{"compound": "trigonal Pt2Al3", "space_group": "P-3m1, no. 164", "method": "PET-OMAD-S (machine-learned potential)", "formation energy from the elements [eV/atom]": -0.98, "measured": "formation enthalpy = -475 kJ/mol (quoted from the de Boer and Pretorius compilations)"}
{"compound": "rhombohedral Sb", "method": "TPSS", "remark": "doubtful", "electronic density of states near the Fermi level (within about 0.4 eV) [states/eV per atom]": 0.172}
{"compound": "(100) C54 TiSi2 surface", "system": "t_film = 8.4 Å", "method": "PBE", "surface energy [J/m^2]": 2.08}
{"compound": "Ge3Si3N8", "space_group": "C2", "system": "In substituting for Si (site 1 of 2), 1 in 6", "method": "PBE", "total magnetic moment per cell [Bohr magnetons]": 1, "largest local spin magnetic moment μ_spin [Bohr magnetons]": 0.097}
{"compound": "(101) tetragonal ordered Mg2Si0.5Ge0.5 surface", "space_group": "P4/mmm, no. 123", "system": "t_film = 7.2 Å", "method": "PBE", "conduction band minimum below the vacuum level [eV]": 2.79}
{"compound": "hexagonal ZrMoN2", "space_group": "P-6, no. 174", "system": "V_Zr (q = 0) (3-fold site), periodic cell with 36 atoms", "method": "PBE", "electronic density of states near the Fermi level (within about 0.4 eV) [states/eV per atom]": 0.248}
{"compound": "HfMoSi", "space_group": "Pnma", "system": "(001) surface, 8.1 Å film", "method": "PBE", "WF [eV]": 4.28}
{"compound": "orthorhombic ordered Sn0.125Si0.375Ge0.5", "space_group": "Amm2, no. 38", "system": "Ga_Sn, -2% biaxial strain in the (001) plane, 1/4 doping", "method": "PET-MAD-S 1.6 (machine-learned potential)", "substitutional energy [eV]": -0.62}